First-principles data

r2SCAN predicts that Sc2Ag3Ge3 (Amm2) has a ΔE_f of -0.42 eV atom⁻¹.
r2SCAN gives Ba5NiO2 (P21/m) a largest site-resolved magnetic moment of 0.38 μ_B, a μ_0M_s of 0.00 T, an abs(P(E_F)) of 0.00 % and an energy of the lowest non-ferromagnetic order relative to the ferromagnetic state of -112 meV per magnetic atom.
r2SCAN gives FeSe2 (Pa-3) an atomic volume of 16.0 Å³ per atom. As measured, FeSe2 (Pnnm) has a volume of 16.48 Å³/atom (50 K, diffraction).
r2SCAN predicts that GaNi4FeTe2 (R3m) has a computed energy band gap of 0.00 eV.
PBEsol+DMFT at 600 K with J = 0.35 eV and a fixed double counting gives ZnCo8Ti3Si4 (Pm-3m) (j: 0.35, double counting: fixed, bands: pbesol, kelvin: 600) a relative DMFT spectral weight of the magnetic ions at the poorer gap edge (taken as 0 for no gap or a gap set by a wide band) of 0.00 %.
r2SCAN+rVV10 gives zinc tin antimonide (I-42d) (remark: without spin-orbit coupling) a computed energy band gap of 0.21 eV. Experimentally, ZnSnSb2 (I-42d) has a band gap of 0.4 eV.
HSE06 predicts that TlRb2CsAt4 (R-3m) has a computed smallest direct gap of 3.50 eV.
diffusion Monte Carlo on cohesion (with LDA's fixed nodes, against r2SCAN+rVV10) gives Cd4AsPI2 (I-42m) a change in cohesive energy on going from DFT to diffusion QMC of -0.15 eV atom⁻¹.
r2SCAN gives VMnN (P4/nmm) a mass per unit volume of 6.46 g/cm^3, a cohesive energy of 5.07 eV atom⁻¹ and a DOS(E_F) of 0.37 per eV per atom.
r2SCAN gives lithium borocarbide (P-6m2) an atomic volume of 7.7 Å³ per atom.
r2SCAN+rVV10 predicts that Sn2Au2O3 (Pm) has a ΔE_f of -1.17 eV atom⁻¹.
r2SCAN+U predicts that MoNbBa2O6 (Fm-3m) has a μ_0M_s of 0.00 T and an energy of the lowest non-ferromagnetic order relative to the ferromagnetic state of -71.7 meV per magnetic atom.
r2SCAN+U gives NiMg6NaO8 (I4/mmm) a B_0 of 160 GPa.
PBEsol+DMFT at 600 K with a fixed double counting, paramagnetic gives Fe8NbZr2Sc (P-4m2) (double counting: fixed, bands: pbesol, kelvin: 600) a computed paramagnetic-phase band gap from dynamical mean-field theory of 0.0 eV, a ratio of the DMFT effective mass to the band mass of 2.12, a DMFT electronic specific heat coefficient per formula unit of 126.2 mJ/(mol K²), a largest persistent on-site moment along one axis in the paramagnetic DMFT solution of 0.94 μ_B and a maximum instantaneous local moment along a single axis (DMFT) of 2.03 μ_B.
r2SCAN predicts that Y2Sc2ZrP3 (P21/c) has a mass per unit volume of 4.65 g/cm^3, an energy above the lowest-energy combination of other phases of 70 meV atom⁻¹, a cohesive energy of 5.34 eV atom⁻¹ and a DOS(E_F) of 0.56 per eV per atom.
diffusion Monte Carlo on cohesion (with LDA's fixed nodes) gives Mg3Be4CO2N2 (R-3m) a DMC cohesive energy of 4.98 eV atom⁻¹.